Calculated properties

Task: estimate the r2SCAN0 result for vacancy-ordered double perovskite cesium hexabromostannate.
Answer: ΔEf -1.5 eV per atom

Task: estimate the AM05 result for LaTi₂Al₂₀ [Fd3̄m, cubic].
Answer: ΔEf -0.2 eV per atom

Q: What does BEEF-vdW, with its ensemble's spread give for A15 V₃Ir [Pm3̄n, cubic]?
A: The ΔEf is -0.5 eV per atom.

Task: estimate the vdW-DF-cx result for Heusler Ru₂MnSi [Fm3̄m, cubic].
Answer: ΔEf -0.5 eV per atom

In experiments on CaAl4O7 (C2/c), the formation enthalpy is -4004 kJ/mol (298 K).
Task: estimate the PET-OMat (a learned potential that was trained on PBE), at its own relaxed structure and not DFT's result for grossite calcium dialuminate.
Answer: ΔEf -3.1 eV per atom

Q: What does r2SCANh give for europium diselenide [I4/mcm, tetragonal]?
A: The ΔEf is -1.6 eV per atom.

Experimentally, Ag2WO4 (phase not stated) has a formation enthalpy of -221.2 kcal/mol (298 K).
Task: estimate the DFT-PBE result for γ-Ag2WO4 [Fd-3m].
Answer: ΔEf -1.2 eV per atom

Experiment gives CuCl (F-43m) a formation enthalpy of -32.6 kcal/mol, or -0.707 eV/atom (298 K).
Task: estimate the DFT-PBEsol result for zinc-blende CuCl [F-43m].
Answer: ΔEf -0.4 eV per atom

Task: estimate the r2SCAN0 result for FeSb2O4 [P42/mbc].
Answer: ΔEf -1.5 eV per atom

When PdAu3 (alloy, Fm-3m) is measured, the formation enthalpy is -32 kJ/mol (298 K, direct reaction calorimetry).
Task: estimate the r2SCAN+rVV10 result for L12 PdAu₃ [Pm3̄m, cubic].
Answer: ΔEf -0.1 eV per atom

Task: estimate the revTPSS result for Ni₂NbAl [Fm3̄m, cubic].
Answer: ΔEf -0.4 eV per atom

In the lab, ThSi2 (P6/mmm) shows a formation enthalpy of -174.1 kJ/mol (hexagonal, 298 K).
Q: What does AM05 give for β-thorium disilicide?
A: The ΔEf is -0.7 eV per atom.

Measurements on PtS (P42/mmc) find a formation enthalpy of -20.18 kcal/mol (298 K).
Task: estimate the r2SCAN+rVV10, corrected for spin-orbit coupling result for PtS [P42/mmc].
Answer: ΔEf -0.5 eV per atom

Q: What does DFT-PBE give for delafossite silver indium oxide?
A: The ΔEf is -1.0 eV per atom.

In experiments on Nb3Pb (Pm-3n), the formation enthalpy is -41.6 kJ/mol (high-temperature direct synthesis calorimetry).
Q: What does DFT-PBEsol give for A15 Nb3Pb [Pm-3n]?
A: The ΔEf is 0.1 eV per atom.

Task: estimate the DFT-PBEsol result for Na₂Be₄(B₂O₅)(BO₃)₂ [P1, triclinic].
Answer: ΔEf -2.5 eV per atom

When YMg (Pm-3m) is measured, the formation enthalpy is -25.2 kJ/mol (powder).
Task: estimate the PBE0 result for CsCl-type YMg.
Answer: ΔEf -0.1 eV per atom

Measurements on UO2 (Fm-3m) find a formation enthalpy of -3.7484 eV/atom (uraninite, 298.15 K, combustion calorimetry).
Task: estimate the rVV10 result for UO2 [Fm-3m].
Answer: ΔEf -3.6 eV per atom

Task: estimate the r2SCANh result for GdAg₂ [I4/mmm, tetragonal].
Answer: ΔEf -0.2 eV per atom

In the lab, BaO (Fm-3m) shows a formation enthalpy of -553.5 kJ/mol (NaCl type, 298 K).
Task: estimate the PET-MAD (a learned potential that was trained on r2SCAN), at its own relaxed structure and not DFT's result for rock-salt barium oxide [Fm3̄m, cubic].
Answer: ΔEf -2.8 eV per atom

In experiments on NiCO3 (R-3c), the formation enthalpy is -680 kJ/mol (298 K).
Q: What does DFT-HSE06 give for gaspéite (nickel carbonate)?
A: The ΔEf is -1.5 eV per atom.

Q: What does r2SCAN+D3 give for delta′-LiAl3 [Pm-3m]?
A: The ΔEf is -0.1 eV per atom.

Experiment gives MnB2 (P6/mmm) a formation enthalpy of -94.2 kJ/mol (298 K).
Q: What does BEEF-vdW give for AlB2-type manganese diboride?
A: The ΔEf is -0.3 eV per atom.

Task: estimate the optB88-vdW result for In₂BP₃O₁₂ [P6₃/m, hexagonal].
Answer: ΔEf -2.2 eV per atom

Q: What does vdW-DF3-opt2 give for BaFe₂Se₃ [Pnma, orthorhombic]?
A: The ΔEf is -0.9 eV per atom.

Task: estimate the r2SCAN+D4 result for BGO (bismuth germanate).
Answer: ΔEf -1.6 eV per atom

Measurements on ZnAs2 (P21/c) find a formation enthalpy of -41.8 kJ/mol, or -0.144 eV/atom (single crystal, 298.15 K).
Q: What does BEEF-vdW give for ZnAs2 [P21/c]?
A: The ΔEf is -0.2 eV per atom.

Task: estimate the r2SCAN0 result for chalcopyrite silver aluminum sulfide.
Answer: ΔEf -1.0 eV per atom

In the lab, Cu2Sb (P4/nmm) shows a formation enthalpy of -12 kJ/mol (thermochemical compilation).
Q: What does r2SCAN+D4 give for Cu2Sb [P4/nmm]?
A: The ΔEf is 0.0 eV per atom.

In experiments on Pt2Al3 (P-3m1), the formation enthalpy is -475 kJ/mol, or -0.9846 eV/atom (quoted from the de Boer and Pretorius compilations).
Q: What does SCAN give for Pt₂Al₃ [P3̄m1, trigonal]?
A: The ΔEf is -1.3 eV per atom.

Q: What does SCAN give for BaCuTeF [P4/nmm, tetragonal]?
A: The ΔEf is -2.1 eV per atom.

Q: What does revPBE+D3 give for BaFeSi4O10 [P4/ncc] (remark: D3 may have made this false)?
A: The ΔEf is -2.6 eV per atom.